{"formula": "K2HfO3", "sg": "Pmc2_1, orthorhombic", "xc": "r2SCAN0", "cell volume per atom [Å³ per atom]": 19.4}
{"formula": "Bi2ZnO6", "sg": "P42/mnm", "xc": "r2SCAN meta-GGA", "cell volume per atom [Å³ per atom]": 12.8}
{"formula": "NF3", "sg": "P6_3, hexagonal", "xc": "r2SCAN+rVV10", "cell volume per atom [Å³ per atom]": 14.4}
{"formula": "CuWMoO7", "sg": "P-1", "xc": "r2SCAN meta-GGA", "cell volume per atom [Å³ per atom]": 13.1}
{"formula": "LaGa2", "sg": "P6/mmm", "xc": "r2SCAN meta-GGA", "cell volume per atom [Å³ per atom]": 23.9, "experimental value": "volume = 23.71 Å³/atom (diffraction)"}
{"formula": "Sr3YBi3", "sg": "P213", "xc": "r2SCAN+rVV10", "cell volume per atom [Å³ per atom]": 34.7}
{"formula": "YMg9", "sg": "R-3m", "xc": "r2SCAN meta-GGA", "cell volume per atom [Å³ per atom]": 23.8}
{"formula": "Ba3Ir2O9", "sg": "P63/mmc", "xc": "r2SCAN meta-GGA", "cell volume per atom [Å³ per atom]": 14.6}
{"formula": "NaMgBSe3", "sg": "Pnma, orthorhombic", "xc": "HSEsol", "cell volume per atom [Å³ per atom]": 24.2}
{"formula": "Hf3SnO8", "sg": "P2, monoclinic", "xc": "r2SCAN meta-GGA", "cell volume per atom [Å³ per atom]": 12.2}
{"formula": "SiS2", "sg": "I4_122, tetragonal", "xc": "HSE06 hybrid DFT", "cell volume per atom [Å³ per atom]": 26.1, "experimental value": "SiS2 (I-42d): volume = 21.34 Å³/atom (diffraction)"}
{"formula": "TlMoF4", "sg": "P2_1/c, monoclinic", "xc": "r2SCAN meta-GGA", "cell volume per atom [Å³ per atom]": 16.9}
{"formula": "MoSe2", "sg": "P-6m2, hexagonal", "xc": "r2SCAN+rVV10", "cell volume per atom [Å³ per atom]": 20.6}
{"formula": "MgSb", "sg": "Pbca", "xc": "r2SCAN+rVV10", "cell volume per atom [Å³ per atom]": 28.1}
{"formula": "VO", "sg": "Cmcm, orthorhombic", "xc": "r2SCAN+U", "cell volume per atom [Å³ per atom]": 10.0, "experimental value": "VO (Fm-3m): volume = 8.57 Å³/atom (diffraction)"}
{"formula": "AgBiTi2O6", "sg": "R3, rhombohedral", "xc": "r2SCAN meta-GGA", "cell volume per atom [Å³ per atom]": 11.9}
{"formula": "BaSnN2", "sg": "R-3m", "xc": "r2SCAN+rVV10", "cell volume per atom [Å³ per atom]": 15.8}
{"formula": "KBaTiNbO6", "sg": "Pmn21", "xc": "r2SCAN meta-GGA", "cell volume per atom [Å³ per atom]": 13.0}
{"formula": "LiAl3GeSb2", "sg": "P3m1, trigonal", "xc": "r2SCAN meta-GGA", "cell volume per atom [Å³ per atom]": 24.4}
{"formula": "Ir7Al", "sg": "Fm-3m, cubic", "xc": "r2SCAN meta-GGA", "cell volume per atom [Å³ per atom]": 14.1}
{"formula": "Zr3S4", "sg": "Amm2, orthorhombic", "case": "spin polarisation off", "xc": "r2SCAN meta-GGA", "cell volume per atom [Å³ per atom]": 20.0}
{"formula": "Sr2LaO3", "sg": "P-3m1, trigonal", "xc": "r2SCAN meta-GGA", "cell volume per atom [Å³ per atom]": 17.2}
{"formula": "Na3SbTe3", "sg": "R3c, rhombohedral", "xc": "r2SCAN+rVV10", "cell volume per atom [Å³ per atom]": 30.7}
{"formula": "Na2TaNbO4", "sg": "P-6m2", "xc": "r2SCAN meta-GGA", "cell volume per atom [Å³ per atom]": 10.9}